DFT results

DFT (r2SCAN) run on orthorhombic Rb₂Pd₃Se₄ (Fddd) finished: volume = 27 Å³/atom
DFT (LDA) run on tetragonal SnO, initial space group Cmce finished: volume = 17 Å³/atom; vs experiment: volume = 17.46 Å³/atom (diffraction)
DFT (r2SCAN) run on hexagonal WP (P-6m2) finished: volume = 14 Å³/atom; vs experiment: WP (Pnma): volume = 14.39 Å³/atom (diffraction)
DFT (r2SCAN) run on NbTi3O8 (P2/m) finished: volume = 11 Å³/atom
PET-OMat-S (machine-learned potential) run on ZrTiSi2 (Pmn21), +1% biaxial strain in the (001) plane finished: volume = 17 Å³/atom
SevenNet-l3i5 (machine-learned potential) run on trigonal MgSnP₂ (P3m1) finished: volume = 26 Å³/atom
PBE+D3 run on Ca3CdF8 (Pm-3m) finished: volume = 14 Å³/atom
DFT (PBEsol) run on monoclinic Ti₃NiSi₄ (Pm), at 7.5 GPa finished: volume = 13 Å³/atom
DFT (PBEsol) run on trigonal Mg₄GeSiO₈ (P3m1) finished: volume = 11 Å³/atom
rev-vdW-DF2 run on hexagonal WC (P-6m2) finished: volume = 10 Å³/atom; vs experiment: volume = 10.38 Å³/atom (diffraction)
DFT (r2SCAN) run on Y2O3 (P21/m) finished: volume = 14 Å³/atom; vs experiment: Y2O3 (Ia-3): volume = 15.07 Å³/atom (298 K, diffraction)
DFT (PBEsol) run on B2 RuAl (Pm-3m) finished: volume = 13 Å³/atom; vs experiment: volume = 13.39 Å³/atom (diffraction)
r2SCAN+SOC run on wurtzite MgO (P6₃mc) finished: volume = 12 Å³/atom; vs experiment: MgO (Fm-3m): volume = 9.28 Å³/atom (77 K, diffraction)
PET-OMat-S (machine-learned potential) run on rhombohedral InGaNAs (R3m), -1% biaxial strain parallel to (11-20) finished: volume = 19 Å³/atom
DFT (PBE) run on rhombohedral NaLuO₂ (R-3m) finished: volume = 14 Å³/atom
MACE-MPA-0+D3(BJ) (machine-learned potential) run on MgH2MoO5 (P-1), +2% uniaxial strain along [001] finished: volume = 12 Å³/atom; vs experiment: unstrained MgH2MoO5 (P-1): volume = 11.79 Å³/atom (diffraction)
SevenNet-l3i5+D3(BJ) (machine-learned potential) run on rhombohedral MgCdSn₂O₆ (R3) finished: volume = 12 Å³/atom
DFT (LDA) run on rhombohedral MgHgSeTe (R3m) finished: volume = 29 Å³/atom
MACE-MPA-0 (machine-learned potential) run on HfRu2N3 (P-3m1) (remark: doubtful: it relaxed to a cell whose proportions differ from the given one's by over 8%) finished: volume = 11 Å³/atom
DFT (LDA) run on tetragonal CoVSi₂ (P4/mmm) finished: volume = 11 Å³/atom
MACE-MPA-0 (machine-learned potential) run on tetragonal TiNbSe₄ (P-4m2) finished: volume = 21 Å³/atom
rev-vdW-DF2 run on trigonal WMoSe₄ (P-3m1) finished: volume = 21 Å³/atom
DFT (r2SCAN) run on orthorhombic VNbO₄ (Cmmm), at 10 GPa finished: volume = 11 Å³/atom
PET-MAD-S 1.6 (machine-learned potential) run on tetragonal CsKY₂Cd₂N₄ (I-42m), +1.6% biaxial strain parallel to (001) finished: volume = 25 Å³/atom